Calculated properties

hexagonal ZnTe [No. 194] by vdW-DF-C09 → average volume per atom 28.6 A^3/atom; vs experiment: ZnTe (F-43m): volume = 28.22 Å³/atom (diffraction)
cubic LuB₁₂ [No. 225], on the lattice of NpB12 by LDA+SOC → DOS near EF (about ±0.4 eV) 0.074 states/eV per atom
C7H5Br2NO2 [P-1], -2% uniaxial strain along [001] by HSE06+D3(BJ) → calculated band-gap energy 3.69 eV
monoclinic Be₂HgSe₃ [No. 9] by PBEsol0 → calculated band-gap energy 3.16 eV
hexagonal Ti₆CuTe₂ [No. 189] by PET-MAD-S 1.6 (machine-learned potential) → single-crystal elastic constant C44 68.36 GPa, ν_VRH 0.286, longitudinal wave velocity of the polycrystalline aggregate 5.668 km s⁻¹, transverse elastic wave velocity in the polycrystal 3.101 km s⁻¹, ΘD (elastic) 395.5 K
PuAl3 [Pm-3m] by mBEEF → DOS near EF (about ±0.4 eV) 0.988 states/eV per atom, largest on-site spin moment 5.418 μB
monoclinic Mg₂Al₂MnS₆ [No. 12] by RS-DDH → largest on-site spin moment 4.450 μB
D0a TiCu₃ by BEEF-vdW → DOS near EF (about ±0.4 eV) 0.648 states/eV per atom
tetragonal BaSrPb [No. 129] by rVV10 → average volume per atom 44.1 A^3/atom
monoclinic TaTi₂S₂Se₄ [No. 8] by BEEF-vdW → DOS near EF (about ±0.2 eV) 0.459 states/eV per atom
rhombohedral CoCr₂SnO₆ [No. 146] by BEEF-vdW → largest on-site spin moment 2.835 μB
tetragonal Sr₂Ca₂Sb₂S [No. 139], on the lattice of Sr2Ca2Sb2Se by HSE06 → calculated smallest direct gap 1.626 eV
CaRhCoP2 [I-4m2], +1.5% biaxial strain in the (100) plane by PBEsol → DOS near EF (about ±0.2 eV) 0.633 states/eV per atom, spin polarisation near the Fermi level 17.33 %, largest on-site spin moment 0.491 μB, energy relative to the unstrained structure 4.905 meV atom⁻¹, average in-plane stress (tensile positive) 3.593 GPa
monoclinic ordered Cd₀.₁Hg₀.₁Zn₀.₈Se₀.₆Te₀.₄ [No. 5] by r2SCANh → calculated smallest direct gap 1.512 eV
trigonal ordered In₀.₅Ga₀.₅P [No. 156], +1.5% biaxial strain in the (0001) plane by HSE06 → calculated smallest direct gap 1.135 eV, orientationally averaged effective hole mass (harmonic average) 0.269 mₑ; vs experiment: unstrained In0.5Ga0.5P (alloy, F-43m): band gap = 1.85 eV (direct)
cubic spinel ZnGa₂O₄, +1.6% uniaxial strain along [001], other dimensions held by HSE06 → average nearest-neighbor distance 1.995 Å, minimum distance from Zn to its nearest neighbors 1.995 Å, longest Zn–neighbour distance in the first coordination sphere 1.995 Å